Calculated properties

We ran PET-OMAD-S (machine-learned potential) on Sn2SbAuS5 in P3m1 (remark: without LO-TO splitting) and found that its highest optical phonon frequency at Γ is 287 cm-1.
When a freestanding sheet of GaIn2Sb3Te9 is calculated with HSE06@PBE (remark: doubtful: the step to a band edge, which was taken from another method's bands, may not hold here), the E_vac − E_VBM is 5.00 eV.
Measurements on unstrained SnSe (Pnma) find a band gap of 0.88 eV (polycrystal, 95% dense, UV-Vis-NIR reflectance). We ran r2SCAN on SnSe (tin(II) selenide) in Cmcm (under uniaxial strain of -1.5% in the [100] direction, other dimensions fixed) (remark: doubtful: the k-points may have missed a band edge, or a crossing of bands) and found that its calculated band gap Eg is 0.52 eV.
We ran PBEsol on m-zirconium oxide and found that its average electron effective mass is 1.41 mₑ.